Simulation summary

SrMnPF in P4/nmm, #129 / HSE06 with independent particles / electronic contribution to the relative permittivity from HSE06 bands at the independent-particle level 6.09 / α at 248 nm based on the HSE06 electronic structure 70.63 per μm
Ca2LaGeN in P4/mmm / r2SCAN / bulk modulus K 70 GPa
CsCl-type TiFe / r2SCAN / atomic volume 12.7 Å³/atom [experimental value: volume = 13.18 Å³/atom (diffraction)]
BaTe3O7 in P21/c / derived from AMSET without the carriers' screening of phonons (r2SCAN's bands fitted to HSE06's, with spin-orbit coupling), and from the phonons' Boltzmann equation (r2SCAN) / ZT_max (n-type, T = 900 K, κ_ph scaled from 300 K) 0.148
Mg2Ti3O8 in P63mc, #186 / r2SCAN / magnetic moment per atom 0.00 μB/atom
(11-20) Ta5W2 surface in R-3m, #166 / r2SCAN / work function 4.87 eV
Bi4CdO9 in P2/c, #13 / r2SCAN / calculated E_gap 1.55 eV
(0001) LiSc3Rh4 surface in R-3m, #166 / r2SCAN / surface energy per unit area 1.72 J/m^2
Ga2SbS4 in P4/nnc, #126 / Boltzmann equation in r2SCAN+rVV10 / relative coherence contribution to the lattice thermal conductivity at 300 K (BTE, r2SCAN) 7.40 % / κ_L,max/κ_L,min at 300 K (r2SCAN, BTE) 1.77 / r2SCAN BTE phonon thermal conductivity κ_ph in the direction of poorest heat conduction at 300 K 2.76 W/m·K / mean ratio of phonon line width to phonon frequency at 300 K (DFT-BTE, r2SCAN) 2.02 % / r2SCAN BTE lattice thermal conductivity at 300 K, averaged over x, y and z 3.47 W/m·K / orientationally averaged lattice contribution to the thermal conductivity for a crystallite size of 20 nm at 300 K (vdW-corrected r2SCAN) 1.34 W/m·K
Sc2TlS in R-3m, #166 / r2SCAN / magnetic moment per atom 0.00 μB/atom
cubic BaZrO3 in Pm-3m / G₀W₀@r2SCAN / calculated minimum direct gap minus fundamental gap from G0W0, excluding exciton binding 0.31 eV
(321) TaNi4Al3 surface in Im-3m, #229, spin-paired calculation / r2SCAN / surface energy per unit area 2.01 J/m^2